Simulation summary

CuFeAg<sub>2</sub>As<sub>2</sub>O<sub>8</sub> (P-4, tetragonal) / PBEsol+DMFT / max. long-lived d moment (PM state): 3.805 μ_B / maximum instantaneous local moment of a d shell: 3.837 μ_B
IAtCl<sub>2</sub> (P-1, triclinic) / HSE06+D3 / longest I–X distance (X = first-shell neighbor): 2.545 Å
AlCuPt<sub>2</sub> (P4/mmm, tetragonal) / DFT (PBEsol) / theoretical E<sub>g</sub>: 0.00 eV
TiInTlKCl<sub>6</sub> (R3, rhombohedral) / PBEsol+DMFT / max. long-lived d moment (PM state): 1.001 μ_B / maximum instantaneous local moment of a d shell: 1.389 μ_B
TiZnF<sub>6</sub> (Fm-3m, cubic), under 4 GPa pressure / GLLB-SC / theoretical E<sub>g</sub>: 7.30 eV
ErZrBi (P4/nmm) / DFT (r2SCAN) (remark: doubtful) / D(E) averaged from about 0.2 eV below to about 0.2 eV above E<sub>F</sub>: 2.154 states/eV per atom
Zn4S2SeTe (P3m1), +2% uniaxial strain along [0001] / GLLB-SC / electron effective mass m*: 0.15 m0
RbTl2TaSe4 (I-42m) / AM05 / theoretical E<sub>g</sub>: 2.12 eV
RhCoAs<sub>2</sub> (Pmc2<sub>1</sub>, orthorhombic) / PET-OMat-S (machine-learned potential) / wavenumber of the lowest-lying optical phonon at the Brillouin zone centre (negative if imaginary): 97.11 cm⁻¹
ordered TiI1.5Br1.5 (Amm2) / DFT-LDA / D(E) averaged from about 0.2 eV below to about 0.2 eV above E<sub>F</sub>: 0.820 states/eV per atom
ZnNi<sub>6</sub>Ge (P-6m2, hexagonal) / MACE-MPA-0 (machine-learned potential) / wavenumber of the lowest-lying optical phonon at the Brillouin zone centre (negative if imaginary): 82.92 cm⁻¹
AuPTe (Cm, monoclinic), +2.4% strain along [010], no Poisson relaxation / MGGAC / D(E) averaged from about 0.2 eV below to about 0.2 eV above E<sub>F</sub>: 0.242 states/eV per atom
Al<sub>2</sub>Ca<sub>2</sub>O<sub>5</sub> (Immm, orthorhombic) / mTASK / theoretical E<sub>g</sub>: 4.95 eV
Zn2SnSe4 (I-4) / MACE-MPA-0 (machine-learned potential) / Voigt–Reuss–Hill shear modulus: 19.58 GPa / Young's modulus (Voigt–Reuss–Hill average): 49.30 GPa / elastic stiffness c11: 48.38 GPa / elastic stiffness c12: 26.98 GPa / elastic stiffness c13: 25.69 GPa / elastic stiffness c33: 53.05 GPa
Rh<sub>3</sub>Cr<sub>2</sub> (I4/mmm, tetragonal) / MS0 / cell volume per atom: 12.7 A^3/atom
C<sub>4</sub>H<sub>8</sub>N<sub>2</sub>S<sub>2</sub> (C2/c, monoclinic), under 2 GPa pressure / HISS (remark: doubtful) / hole eff. mass (directional harmonic avg.): 3.677 m0
CaBi2TiO6 (R3), at 8 GPa / DFT (r2SCAN) / absorption edge at α = 10 μm⁻¹: 3.294 eV / optical reflectivity at a wavelength of 589 nm: 20.44 % / optical constant n at 589 nm: 2.651 / extinction coefficient k at 589 nm: 0.000 / optical constant n at 193 nm: 2.424 / extinction coefficient k at 193 nm: 1.591
ordered InAs<sub>0.5</sub>Sb<sub>0.5</sub> (P4/nmm, tetragonal), input structure in space group P4/nmm / DFT (r2SCAN) / heat of formation: -0.06 eV atom⁻¹
InAlAgLiS<sub>4</sub> (I-4, tetragonal), under +1.5% shear between [001] and [100] / hybrid DFT (HSE06) / electron effective mass m*: 0.29 m0
GaIr<sub>4</sub>La<sub>2</sub>Si<sub>3</sub> (P-4m2, tetragonal) / SevenNet-0 (machine-learned potential) / Voigt–Reuss–Hill shear modulus: 27.82 GPa / Young's modulus (Voigt–Reuss–Hill average): 78.58 GPa / elastic stiffness c11: 178.4 GPa / elastic stiffness c12: 121.0 GPa / elastic stiffness c13: 140.2 GPa / elastic stiffness c33: 198.1 GPa
Ni<sub>2</sub>La<sub>3</sub> (I4/mmm, tetragonal) / DFT-LDA / D(E) averaged from about 0.2 eV below to about 0.2 eV above E<sub>F</sub>: 1.241 states/eV per atom
ordered SnS<sub>0.5</sub>Se<sub>1.5</sub> (Pmm2, orthorhombic) / r²SCAN+rVV10 / D(E) averaged from about 0.4 eV below to about 0.4 eV above E<sub>F</sub>: 0.197 states/eV per atom
NpB<sub>12</sub> (Fm-3m, cubic) / DFT (PBEsol) (remark: doubtful) / D(E) averaged from about 0.4 eV below to about 0.4 eV above E<sub>F</sub>: 0.393 states/eV per atom / max. atomic spin moment m<sub>s</sub>: 2.675 μ_B
Sr3NiN3 (Cmcm) / N12 / D(E) averaged from about 0.4 eV below to about 0.4 eV above E<sub>F</sub>: 0.610 states/eV per atom / max. atomic spin moment m<sub>s</sub>: 0.353 μ_B
CdRb<sub>4</sub>As<sub>2</sub> (R-3m, rhombohedral) / DFT (r2SCAN) / hole eff. mass (directional harmonic avg.): 2.127 m0 / Voigt–Reuss–Hill shear modulus: 6.46 GPa / Young's modulus (Voigt–Reuss–Hill average): 16.84 GPa / elastic stiffness c11: 24.71 GPa / elastic stiffness c12: 9.17 GPa
ordered GeSe<sub>0.5</sub>Te<sub>0.5</sub>, isolated sheet / GW (G0W0@PBE) / theoretical E<sub>g</sub>: 0.79 eV
Nb2NiSb (P21/m), on the lattice of Nb2NiAs / DFT (r2SCAN) / Debye characteristic temperature from elastic data: 369.2 K
ordered Mg<sub>0.5</sub>Cd<sub>0.25</sub>Zn<sub>0.25</sub>Te (Cm, monoclinic), [001] axis strained uniaxially by -1.5% / GW (G0W0@PBEsol) / theoretical min. direct gap: 2.270 eV
rhombohedral AlLaO<sub>3</sub> (R-3c, rhombohedral) / MS1 / cell volume per atom: 11.0 A^3/atom; vs experiment: volume 10.85 Å³/atom (diffraction)
RbVBr3 (P63/mmc), -1.5% uniaxial strain along [1-100] / DFT-LDA / total magnetic moment per atom: 0.60 μB per atom
SiSn (Pm-3m) / DFT (PBEsol) / cell volume per atom: 20.6 A^3/atom
CoFeBi2O8 (Cmmm) / LDA+U / D(E) averaged from about 0.4 eV below to about 0.4 eV above E<sub>F</sub>: 0.223 states/eV per atom / spin polarisation of the electronic states near the Fermi level: 29.70 % / max. atomic spin moment m<sub>s</sub>: 3.952 μ_B